First-principles data

We ran PBEsol on Ag2 Sn5 [C2/m] (using the Ag2In5 cell parameters) (remark: doubtful) and found that its DOS within ~0.2 eV of EF is 0.419 states/eV per atom.

When Ba1 Sb2 Zn1 [P4/nmm] (+1.6% equibiaxial strain in (001)) is calculated with MS-B86bl (remark: doubtful), the DOS within ~0.2 eV of EF is 0.159 states/eV per atom.

We ran LAK on Co5 Pd1 [P-3m1] (using the Ir5Pd cell parameters) and found that its calculated electronic band gap is 0.00 eV.

When C14H16Cl2N2O6 [P-1] (under 1 GPa pressure) is calculated with r²SCAN+D3(BJ), the a is 4.874 Å, the b-axis length is 6.895 Å, the c is 11.55 Å, the theoretical density is 1.786 g cm⁻³, the mean NN distance is 1.161 Å and the d_min(H–first shell) is 1.019 Å. In experiments on C14H16Cl2N2O6 (P-1), a = 4.966, b = 7.477, c = 11.845 Å (single crystal, 180 K, single-crystal X-ray diffraction, on the paper's own axes).

When CuZnHgBSe4 [I-4] (+1% uniaxial strain along [100], other dimensions held) is calculated with HSE06, the calculated minimum direct band gap is 1.254 eV and the hole effective mass (harmonic mean over directions) is 0.305 m₀.

When PdPt2Ni4 [C2/m] is calculated with PBEsol, the average volume per atom is 12.5 Å^3/atom.

We ran PBEsol on GeCu3O4 [Pc] and found that its DOS within ~0.4 eV of EF is 0.525 states/eV per atom, its degree of spin polarisation around EF is -28.14 % and its maximum atom-resolved spin moment is 0.308 Bohr magnetons.

When Mn2 Si1 V1 [P4/mmm] is calculated with r2SCAN (remark: doubtful), the net spin moment is 0.25 μB per atom.

We ran rev-vdW-DF2 on Mo2 Se5 Te3 V1 W1 [Pm] (under 6 GPa pressure) (remark: doubtful: the average over energy may be far from the value at the Fermi level itself, and can even change the other way) and found that its DOS within ~0.4 eV of EF is 0.367 states/eV per atom.

When alpha-IrSn4 is calculated with PBEsol, the second-order elastic constant C33 is 172.5 GPa, the second-order elastic constant C44 is 51.93 GPa, the ν (Hill average) is 0.295, the longitudinal wave velocity of the polycrystalline aggregate is 3.935 km/s, the transverse sound velocity vt of the polycrystalline aggregate is 2.122 km/s and the Debye temperature (elastic) is 248.3 K. Experimentally, it has a Debye temperature of 255 K (single crystal, calorimetric, low-temperature specific heat).

We ran WC on As1 Ga1 In4 P4 [I-4m2] and found that its average electron effective mass is 0.04 m₀.

We ran HSE06 on copper(I) dicyanamide [Pnma] (+2% equibiaxial strain in (001)) (remark: doubtful: it relaxed to a cell whose proportions differ from the given one's by over 8%) and found that its average volume per atom is 18.3 Å^3/atom.

We ran MACE-MPA-0+D3(BJ) (machine-learned potential) on SrCu2GeSe4 [P3221] and found that its bulk modulus B0 is 50 GPa.

When PdS2O5 [C2/c] is calculated with GW (G0W0@PBEsol), the calculated minimum direct band gap is 2.428 eV.

When antiperovskite Ca3SnO [Pm-3m] is calculated with PBEsol, the longitudinal wave velocity of the polycrystalline aggregate is 5.708 km/s, the transverse sound velocity vt of the polycrystalline aggregate is 3.583 km/s and the Debye temperature (elastic) is 420.3 K.

When Te4 Ti2 V1 [P-1] is calculated with CHGNet 0.3.0 (machine-learned potential), the average volume per atom is 24.1 Å^3/atom.